Simulation summary

Cs2NaInBi2 [Ibam] was studied in DFT-HSE06, where its theoretical least direct gap equals 0.88 eV, its theoretical band gap with spin-orbit coupling equals 0.19 eV and its theoretical least direct gap with spin-orbit coupling equals 0.30 eV.
Within DFT-HSE06, Fr2PtH2 [I4/mmm] is found to have a theoretical least direct gap of 2.07 eV, a theoretical band gap with spin-orbit coupling of 1.79 eV and a theoretical least direct gap with spin-orbit coupling of 1.81 eV.
KIn2NpCl6 [R3] was studied in r2SCAN+rVV10, where its theoretical least direct gap equals 1.92 eV and its theoretical band gap with spin-orbit coupling equals 1.83 eV.
MgVP2O7 [P-1] was studied in DFT-HSE06, where its theoretical least direct gap equals 4.28 eV.
Within DFT-HSE06, Li5Co3O8 [P1] is found to have a theoretical least direct gap of 2.53 eV.
Within DFT-HSE06, AgBi2Cl8 [P-1] is found to have a theoretical least direct gap of 1.70 eV and a theoretical band gap with spin-orbit coupling of 1.68 eV.
Within DFT-HSE06, ZnGeF4 [C2/c] is found to have a theoretical least direct gap of 4.62 eV and a theoretical band gap with spin-orbit coupling of 3.98 eV.
Experiment gives BiInSe3 (alloy, R-3m) a band gap of 0.85 eV (film, optical). BiInSe3 [Cmc2_1] was studied in DFT-HSE06, where its theoretical least direct gap equals 1.89 eV, its theoretical band gap with spin-orbit coupling equals 1.15 eV and its theoretical least direct gap with spin-orbit coupling equals 1.54 eV.
Within DFT-HSE06, Ba2Cu3AmO6 [P4/mmm] is found to have a theoretical least direct gap of 1.93 eV.
RbPbPaO5 [C2/c] was studied in DFT-HSE06, where its theoretical least direct gap equals 2.93 eV, its theoretical band gap with spin-orbit coupling equals 2.71 eV and its theoretical least direct gap with spin-orbit coupling equals 2.71 eV.
Within DFT-HSE06, Ga2Br2Cl [P-1] is found to have a theoretical least direct gap of 2.64 eV and a theoretical band gap with spin-orbit coupling of 2.38 eV.
CsPmMo2O8 [P-3m1] was studied in DFT-HSE06 (remark: 4f levels left out), where its theoretical least direct gap equals 5.59 eV.
AgCoCl3 [C2/c] was studied in r2SCAN+U+rVV10, where its theoretical least direct gap equals 2.39 eV.
Within DFT-HSE06, C20H19Br [Pc] is found to have a theoretical least direct gap of 3.85 eV and a theoretical band gap with spin-orbit coupling of 3.83 eV.
MgZr2F10 [C2/c] was studied in DFT-HSE06, where its theoretical least direct gap equals 8.24 eV and its theoretical band gap with spin-orbit coupling equals 8.24 eV.
Within DFT-HSE06, NaLuP2S6 [P-1] is found to have a theoretical least direct gap of 3.59 eV and a theoretical band gap with spin-orbit coupling of 3.56 eV.
Li2ZnS2 [P3m1] was studied in DFT-HSE06, where its theoretical least direct gap equals 3.34 eV and its theoretical band gap with spin-orbit coupling equals 3.33 eV.
Within DFT-r2SCAN, Tm6WO12 [R-3] (remark: 4f levels left out) is found to have a theoretical least direct gap of 3.47 eV, a theoretical band gap with spin-orbit coupling of 3.30 eV and a theoretical least direct gap with spin-orbit coupling of 3.35 eV.
Within r2SCAN+U+rVV10, Ni(NH3)2C2O4 [C2/c] is found to have a theoretical least direct gap of 3.21 eV.
Ag3ReBr7 [Cm] was studied in DFT-HSE06, where its theoretical least direct gap equals 2.35 eV.
Cs2VI5Cl [Cm] was studied in DFT-HSE06, where its theoretical least direct gap equals 0.28 eV.
Within GW (G0W0@r2SCAN), Ba3In2O5F2 [I4/mmm] is found to have a theoretical least direct gap of 4.84 eV, a quasiparticle weight at valence top of 0.78, a quasiparticle weight at conduction bottom of 0.84, a theoretical band gap with spin-orbit coupling of 3.85 eV and a theoretical least direct gap with spin-orbit coupling of 4.80 eV.
Within DFT-HSE06, AlVO4 [P2/c] is found to have a theoretical least direct gap of 2.86 eV and a theoretical band gap with spin-orbit coupling of 2.80 eV.
La4Ge3S12 [R3c] was studied in DFT-HSE06, where its theoretical least direct gap equals 3.08 eV and its theoretical band gap with spin-orbit coupling equals 2.97 eV.